germanium disulfide (GeS2) [P63/mmc]; r²SCAN (remark: doubtful: it includes the strain energy of another functional's geometry); formation energy from the elements: 0.13 eV atom⁻¹; vs experiment: GeS2 (P21/c): formation enthalpy = -125 kJ/mol, or -0.431 eV per atom (at 298 K, by fluorine bomb calorimetry)
Al2FeNb6 [P-62m]; PBEsol; formation energy from the elements: -0.15 eV atom⁻¹
Al5PtCo2Ir2 [C2/m]; LDA (remark: doubtful: it includes the strain energy of another functional's geometry); formation energy from the elements: -0.84 eV atom⁻¹
Co7Fe2Mn5 [P4/mmm]; PBEsol; formation energy from the elements: 0.01 eV atom⁻¹
TiFe3Al2 [P4/mmm]; PBEsol; formation energy from the elements: -0.40 eV atom⁻¹
C3Br3N3 [C2/c]; r2SCAN+D3(BJ) (remark: doubtful: it includes the strain energy of another functional's geometry); formation energy from the elements: 0.05 eV atom⁻¹; vs experiment: CNBr (Pmmn): formation enthalpy = 33.58 kcal/mol (298 K)
AgAuGaBO4 [I-4]; r²SCAN; formation energy from the elements: -1.32 eV atom⁻¹
Pt5Al [Cmmm]; PBEsol; formation energy from the elements: -0.47 eV atom⁻¹
1T-PtSe2 [P-3m1]; vdW-DF2 (remark: doubtful: it includes the strain energy of another functional's geometry); formation energy from the elements: -0.17 eV atom⁻¹
SbGa2Al4P7 [Imm2]; PET-OMAD-S (machine-learned potential); formation energy from the elements: -0.33 eV atom⁻¹
Ge6SnTe8 [R-3]; SCAN+rVV10 (remark: doubtful: it includes the strain energy of another functional's geometry); formation energy from the elements: 0.02 eV atom⁻¹
Zn2Pb4Se5Te [P-3m1]; r2SCAN+SOC; formation energy from the elements: -0.48 eV atom⁻¹
TaTiNbW4Cr [R-3m], R-3m order with 100% unlike pairs; PBEsol; formation energy from the elements: 0.01 eV atom⁻¹
Pb2CuO2ClBr [I4mm]; PBEsol; formation energy from the elements: -0.99 eV atom⁻¹
Al6Co5Ir [Cmmm]; r²SCAN; formation energy from the elements: -0.62 eV atom⁻¹
güggenite (Cu2MgO3); r²SCAN; formation energy from the elements: -1.46 eV atom⁻¹